Compound, Symmetry, Case, Method, Remark, Result, expt.
thallium metaborate, R3, -, DFT-r2SCAN, -, E_f -1.9 eV per atom, -
BiAg2TeI3, Amm2, -, r2SCAN+rVV10, -, E_f -0.3 eV per atom, -
LaY3S4, I4/mmm, -, DFT-r2SCAN, -, E_f -2.3 eV per atom, -
FeH(OH)F2·H2O, C2/m, -, r2SCAN+rVV10, -, E_f -1.5 eV per atom, -
C3H3N3I, P-1, -, "a learned potential, which relaxed it where DFT didn't", -, volume of the structure optimised with an ML potential alone 14.44 Å³/atom; ΔEf (MLIP-only relaxation) 0.250 eV per atom; ML-potential energy above competing phases at the potential's own optimised structure 469 meV per atom, -
rhombohedral CsGeCl3, R3m, "gap: G0W0, wavelength: 589, thickness: 500", r2SCAN+rVV10, -, calculated Kane energy at the minimum direct band gap 5.56 eV, -
Yb2PbCl6, P2_1/m, -, DFT-r2SCAN, -, magnetic moment per atom 0.0 Bohr magnetons per atom, -
ScHo3S6, R3, -, r2SCAN+rVV10, -, density ρ 5.13 g cm⁻³, -
NiTi2, I4/mmm, -, DFT-r2SCAN, -, magnetic moment per atom 0.0 Bohr magnetons per atom, -
Cu2La2Sb3As, I4mm, -, r2SCAN+rVV10, -, magnetic moment per atom 0.0 Bohr magnetons per atom, -
MnVB2O6, P-1, -, r2SCAN+rVV10, -, E_f -2.5 eV per atom, -
NiNa2O2, Cmc2_1, -, DFT-r2SCAN, -, E_f -1.4 eV per atom, -
Bi3Sr3K4Se10, C2/m, -, r2SCAN+rVV10, -, E_f -1.3 eV per atom, -
Pd5Ag3Sn2, I4/m, -, DFT-r2SCAN, -, V/N 17 Å³/atom, -
tetragonal V2O5P, -, -, DFT-PBE, -, modulus of rigidity 77 GPa; Young modulus 200 GPa, -
epsilon-FeSi, P213, -, DFT-PBE, -, V/N 11 Å³/atom, -
HfTa4C5, P63/mmc, -, DFT-r2SCAN, -, magnetic moment per atom 0.0 Bohr magnetons per atom, -
MgKGeSe3, Cm, -, DFT-PBE, -, density ρ 3.67 g cm⁻³; cohesive energy Ec 3.23 eV per atom, -
ScYH2Br4, Pm, -, G0W0 with the Bethe-Salpeter equation (from r2SCAN), "estimated for the indirect exciton, with the direct one at 4.25 eV", calculated G0W0+BSE optical gap 4.14 eV, -
FeBrF2, P4/nmm, transition: Néel, "PBE force theorem, Monte Carlo", -, force-theorem Neel temperature 421 K, -
ULiRb2H6, Fm-3m, -, DFT-r2SCAN, -, V/N 17 Å³/atom, -
AlRe2Si, P4mm, -, "the learned potential PET-MAD, at its own relaxed structure and not DFT's", -, atomic volume predicted by a machine-learning interatomic potential 13.69 Å³/atom; E_f (MLIP) -0.261 eV per atom; MLIP-predicted energy above the convex hull of competing phases 115 meV per atom, -
BiRbCs2F6, Fm-3m, -, DFT-r2SCAN, -, V/N 24 Å³/atom, volume 22.96 Å³/atom (diffraction)
LiH5TeO6, P1, -, r2SCAN+rVV10, -, density ρ 3.65 g cm⁻³; energy relative to competing phases 14 meV per atom; cohesive energy Ec 3.77 eV per atom, -